| Compound | Symmetry | Theory | Remark | Result | experiment |
|---|---|---|---|---|---|
| HgSb2Se4 | C2/m | HSE06 hybrid DFT | - | computed least direct gap 1.18 eV | - |
| La2TiN2S2 | Fmm2 | HSE06 hybrid DFT | - | computed least direct gap 1.82 eV | - |
| half-Heusler SnAuSc | - | HSE06 hybrid DFT | - | computed least direct gap 1.68 eV | - |
| In2SnTe | I-42d | HSE06+D3 | - | computed least direct gap 0.54 eV; density 5.70 g/cm³; energy above competing phases 59 meV/atom | - |
| Co8S7 | Amm2, #38 | r2SCAN meta-GGA | - | computed least direct gap 0.26 eV | - |
| TmNaS2 | R-3m, #166 | HSE06 hybrid DFT | 4f levels left out | computed least direct gap 4.19 eV | - |
| VCrNaO6 | C2, #5 | HSE06 hybrid DFT | - | computed least direct gap 3.53 eV | - |
| Mn3Li2Te4 | I-42m, #121 | r2SCAN+rVV10 | - | computed least direct gap 1.82 eV | - |
| Au2HgO2 | P41212, #92 | HSE06 hybrid DFT | - | computed least direct gap 0.50 eV | - |
| K3As7 | P63, #173 | r2SCAN+rVV10 | - | computed least direct gap 1.88 eV | - |
| Tl3AgSe2 | P21/c | HSE06 hybrid DFT | - | computed least direct gap 0.73 eV; computed band gap with spin-orbit coupling 0.45 eV | - |
| Rb2ThF6 | P-62m | DFT (PBE) | - | computed least direct gap 6.38 eV | - |
| SnTl2S3 | Pnma, #62 | HSE06 hybrid DFT | - | computed least direct gap 1.65 eV | SnTl2S3 (monoclinic, C2/m): band gap 1.44 eV |
| HfAc2CaO6 | R3, #146 | HSE06 hybrid DFT | - | computed least direct gap 5.83 eV; density 8.31 g/cm³; energy above competing phases 3 meV/atom | - |
| PtI3Cl | Cc, #9 | HSE06 hybrid DFT | - | computed least direct gap 1.12 eV | - |
| Ir2ScKO6 | C2/m, #12 | HSE06 hybrid DFT | - | computed least direct gap 1.36 eV | - |
| LiAu3S2 | R-3m | HSE06 hybrid DFT | - | computed least direct gap 3.00 eV | - |
| K2PtTe | Cmcm | HSE06 hybrid DFT | - | computed least direct gap 2.05 eV; density 4.94 g/cm³; energy above competing phases 97 meV/atom | - |
| Fe3O3(AsO4) | R3m | r2SCAN+U | - | computed least direct gap 2.82 eV | - |
| Nb2ScRb3O8 | P-3m1, #164 | HSE06 hybrid DFT | - | computed least direct gap 5.74 eV | - |
| CuBaO2Br | Cmcm, #63 | r2SCANh | - | computed least direct gap 2.64 eV; density 4.77 g/cm³; energy above competing phases -36 meV/atom | - |
| RbCaH3 | Pm-3m | HSE06 hybrid DFT | - | computed least direct gap 4.45 eV | - |
| AuBrF | Ibam, #72 | HSE06 hybrid DFT | - | computed least direct gap 2.28 eV | - |
| Nb2Br7Cl | Cc | HSE06 hybrid DFT | - | computed least direct gap 1.31 eV | - |
| PbSe | P4/m, #83 | HSE06 hybrid DFT | - | computed least direct gap 0.52 eV | PbSe (rocksalt, Fm-3m): smallest direct gap 0.29 eV (300 K) |
| HfBa2O4 | I4/mmm, #139 | HSE06 hybrid DFT | - | computed least direct gap 5.05 eV | - |
| HgCdO2 | C2/m | HSE06 hybrid DFT | - | computed least direct gap 1.99 eV | - |
| InI3O9 | R-3, #148 | r2SCAN+rVV10 | - | computed least direct gap 3.62 eV | - |
| KSbP2S6 | P21, #4 | HSE06 hybrid DFT | - | computed least direct gap 3.11 eV | band gap 2.9 eV (powder, 295 K, UV-vis diffuse reflectance) |
| ThCrI4Br2 | Immm, #71 | r2SCAN+U | - | computed least direct gap 2.12 eV | - |
| CsNaCdTe2 | I-4m2 | HSEsol | - | computed least direct gap 1.94 eV; density 4.92 g/cm³; energy above competing phases 7 meV/atom | - |
| CaBe2B2O6 | C2/c, #15 | r2SCAN meta-GGA | - | computed least direct gap 6.38 eV | - |